monoclinic Se2Br (space group C2/m), using the Se2Cl cell parameters; r2SCAN+D3(BJ) (remark: without LO-TO splitting); highest zone-center phonon frequency: 269 cm⁻¹
orthorhombic LaAuS2 (space group Pmma); MACE-MPA-0 (machine-learned potential) (remark: without LO-TO splitting); highest zone-center phonon frequency: 342 cm⁻¹
Ta2PtCu3 (space group R-3m); r2SCAN (remark: without LO-TO splitting); highest zone-center phonon frequency: 347 cm⁻¹
tetragonal CsRbH2Br4 (space group I422); WC (remark: without LO-TO splitting); highest zone-center phonon frequency: 1133 cm⁻¹
monoclinic InAl3Sb2As2 (space group Cm), biaxial ε_∥ = -1.6%, (010) plane; r2SCAN (remark: without LO-TO splitting); highest zone-center phonon frequency: 367 cm⁻¹
rhombohedral InGa6P7 (space group R3m); PBEsol (remark: without LO-TO splitting); highest zone-center phonon frequency: 385 cm⁻¹
pyrochlore Lu2Ti2O7 (space group Fd-3m), +1% (001) biaxial strain, out-of-plane dimension fixed; r2SCAN (remark: without LO-TO splitting); highest zone-center phonon frequency: 787 cm⁻¹
monoclinic Al2PSb (space group Cm); r2SCAN (remark: without LO-TO splitting); highest zone-center phonon frequency: 418 cm⁻¹
Sc2O2Se (space group P-3m1); HSE06 (remark: without LO-TO splitting); highest zone-center phonon frequency: 518 cm⁻¹
monoclinic NaRuO3 (space group P2_1/m); MACE-MPA-0 (machine-learned potential) (remark: without LO-TO splitting); highest zone-center phonon frequency: 774 cm⁻¹
monoclinic Pb2Sn2HgTe5 (space group Cm); SevenNet-l3i5 (machine-learned potential) (remark: without LO-TO splitting); highest zone-center phonon frequency: 147 cm⁻¹
MgHg2Zn2Te5 (space group I-4m2); PET-MAD-S 1.6 (machine-learned potential) (remark: without LO-TO splitting); highest zone-center phonon frequency: 283 cm⁻¹
MnFe5 (space group F-43m), at 5 GPa; r2SCAN (remark: without LO-TO splitting); highest zone-center phonon frequency: 474 cm⁻¹
orthorhombic Cd4ZnSe2Te3 (space group Imm2); PET-OMat-S (machine-learned potential) (remark: without LO-TO splitting); highest zone-center phonon frequency: 179 cm⁻¹
c-BAs, uniaxial strain ε = +3% along [001]; PBEsol+D3 (remark: without LO-TO splitting); highest zone-center phonon frequency: 686 cm⁻¹ [observed: unstrained BAs (zinc blende, F-43m): highest zone-centre phonon 698 cm⁻¹ (single crystal, 294 K, Raman spectroscopy)]
tetragonal MgVPd2 (space group P4/mmm); PBEsol (remark: without LO-TO splitting); highest zone-center phonon frequency: 286 cm⁻¹
monoclinic Zn5S2SeTe2 (space group Cm), biaxial ε_∥ = -1%, (001) plane; Stillinger-Weber (force field) (remark: without LO-TO splitting); highest zone-center phonon frequency: 436 cm⁻¹
B19 TiPd (space group Pmma), +2.4% biaxial strain in the (100) plane, other dimensions held; BEEF-vdW (remark: without LO-TO splitting); highest zone-center phonon frequency: 210 cm⁻¹
hexagonal LaPdGa (space group P-6m2); MACE-MPA-0 (machine-learned potential) (remark: without LO-TO splitting); highest zone-center phonon frequency: 159 cm⁻¹
tetragonal ScRh2Cu (space group P4/mmm); PBEsol (remark: without LO-TO splitting); highest zone-center phonon frequency: 253 cm⁻¹
orthorhombic V2MoO8 (space group Cmm2); r2SCAN (remark: without LO-TO splitting); highest zone-center phonon frequency: 1007 cm⁻¹
cubic Sr3InO (space group Pm-3m), biaxial ε_∥ = +1%, (001) plane; SevenNet-l3i5 (machine-learned potential) (remark: without LO-TO splitting); highest zone-center phonon frequency: 236 cm⁻¹
hexagonal FrYS2 (space group P6_3/mmc); PBEsol (remark: without LO-TO splitting); highest zone-center phonon frequency: 300 cm⁻¹
tetragonal ZrTiGe (space group P4/nmm); PET-OMat-S (machine-learned potential) (remark: without LO-TO splitting); highest zone-center phonon frequency: 300 cm⁻¹
Z phase (TaCrN), biaxial ε_∥ = -0.5%, (100) plane; HISS (remark: without LO-TO splitting); highest zone-center phonon frequency: 640 cm⁻¹
orthorhombic CsK3Cl4 (space group Cmmm), biaxial ε_∥ = +4.5%, (010) plane; r2SCAN (remark: without LO-TO splitting); highest zone-center phonon frequency: 169 cm⁻¹
rhombohedral Ba2BiSbO6 (space group R-3); MACE-MPA-0 (machine-learned potential) (remark: without LO-TO splitting); highest zone-center phonon frequency: 665 cm⁻¹
tetragonal LiCuAl2Se4 (space group I-4); rev-vdW-DF2 (remark: without LO-TO splitting); highest zone-center phonon frequency: 378 cm⁻¹
trigonal BaZrAs2O8 (space group P-3); PBEsol (remark: without LO-TO splitting); highest zone-center phonon frequency: 944 cm⁻¹
tetragonal Ga4AlN4As (space group I-4m2), at 20 GPa; r2SCAN (remark: without LO-TO splitting); highest zone-center phonon frequency: 757 cm⁻¹
rhombohedral Ga3AlB3N7 (space group R3m); PET-OMAD-S (machine-learned potential) (remark: without LO-TO splitting); highest zone-center phonon frequency: 1167 cm⁻¹
cubic Pt3Rh (space group Pm-3m), using the Mn3Rh cell parameters; PBEsol (remark: without LO-TO splitting); highest zone-center phonon frequency: 377 cm⁻¹